Computed values

We ran DFT-r2SCAN on Pd₁₂CuBi₃ [#123] and found that its reflectivity for light of wavelength 450 nm is 64 %, its reflectivity for light of wavelength 550 nm is 67 %, its reflectivity for light of wavelength 633 nm is 65 % and its reflectivity for light of wavelength 650 nm is 65 %.
We ran r²SCAN+rVV10 on C₁₆H₁₆N₂OS [#2] and found that its effective hole mass along a direction tilted 8° from the normal to the b–c plane is 7.9 mₑ and its hole mass m_h at 8° off the b-axis is 22 mₑ.
We ran r²SCAN shifted to the HSE06 gap on Cs₂ZnH₄ [#62] and found that its direct absorption edge (α = 1 μm⁻¹) is 5.03 eV, its computed E_onset − E_g is 0.07 eV, its direct absorption edge (α = 10 μm⁻¹) is 5.22 eV, its absorption coefficient at 589 nm from direct transitions is 0.00 per μm and its theoretical maximum power conversion efficiency of a 0.5 μm thick solar cell from direct absorption is 0.0 %.
When Pd3Pt6Ag [P-3m1] is calculated with DFT-r2SCAN, the bare plasma frequency ω_pl is 6.26 eV, the square root of the mean-square Fermi velocity is 3.93 ×10⁵ m/s, the product of resistivity and mean free path is 6.13 ×10⁻¹⁶ Ω m², the smallest principal plasma frequency is 4.05 eV, the ħω_p (max) is 7.11 eV and the ρλ along the most favorable axis is 4.74 ×10⁻¹⁶ Ω m².
When MoRh5Ga4 [P4/mmm] is calculated with DFT-r2SCAN, the Bader partial charge averaged over Mo sites is 0.77 e, the Bader partial charge averaged over Rh sites is -0.68 e and the Bader partial charge averaged over Ga sites is 0.66 e.
We ran DFT-r2SCAN on Hf₂TaCo [#123] and found that its saturation magnetisation μ_0M_s is 0.15 T and its spin polarization P at the Fermi energy is 3 %.
When CsMgPO4·6H2O [F-43m] is calculated with DFT-r2SCAN, the average Bader volume of Cs is 40.6 Å3, the average Bader volume of Mg is 4.6 Å3, the average Bader volume of H is 1.6 Å3, the average Bader volume of P is 2.8 Å3 and the average Bader volume of O is 17.7 Å3.
We ran r²SCAN+rVV10 on K3TaPo3Se [R3m] (remark: One compound that might be among its lowest competing phases, Ta21Po13 (structure by analogy, space group P6mm, with 136 atoms in its primitive cell), went uncalculated, so the energy above the hull may be too low) and found that its E_above_hull is 28 meV/atom.
We ran DFT-r2SCAN on ordered In₂.₅Ga₀.₅Sn₂ [#123] and found that its zz component of the Ga electric-field-gradient tensor in its principal axis system is -3.81 ×10²¹ V/m², its asymmetry parameter of the electric field gradient at Ga is 0.00, its Ga quadrupolar coupling constant C_Q (absolute value) is 15.7 MHz and its highest ν_NQR(Ga) is 7.87 MHz.
We ran DFT-r2SCAN on Hf₂TaNi₉ [#123] and found that its Im ε_inter at ħω = 0.5 eV is 17, its Im ε_inter at ħω = 0.75 eV is 13, its Im ε_inter at ħω = 1 eV is 13, its Im ε_inter at ħω = 1.25 eV is 18, its Im ε_inter at ħω = 1.5 eV is 38 and its Im ε_inter at ħω = 2 eV is 42.
When BaAgAu₂Ga₂ [#164] is calculated with DFT-r2SCAN, the Im ε_inter at ħω = 3 eV is 13 and the Im ε_inter at ħω = 5 eV is 4.9.
When NbFeSi₂ [#55] is calculated with DFT-r2SCAN, the largest on-site spin moment (sphere-integrated) is 1.41 μB and the energy of the most stable non-altermagnetic spin configuration with respect to the most stable altermagnetic one is -6.5 meV per magnetic atom.
When C₁₀H₇Cl₂NO [#2] is calculated with r²SCAN+rVV10, the atomic volume is 10.7 Å³ per atom. When it is measured, the volume is 11.49 Å³/atom (290 K, diffraction).
We ran DFT-r2SCAN on LaPdGa₃ [#107] and found that its number of 4s electrons per gallium atom in filled states is 1.1, its Ga 4s-band center vs. E_F (occupied states) is -6.31 eV, its number of 4p electrons per gallium atom in filled states is 2.0 and its Ga 4p-band center vs. E_F (occupied states) is -2.92 eV.
When LaAuGa [Pnma] is calculated with DFT-r2SCAN, the D(E_F) with spin-orbit interaction is 0.78 per eV per atom.
We ran r²SCAN+U on Mg₃FeO₄ [#11] and found that its Bader partial charge averaged over Mg sites is 1.74 e, its Bader partial charge averaged over Fe sites is 1.40 e and its Bader partial charge averaged over O sites is -1.66 e.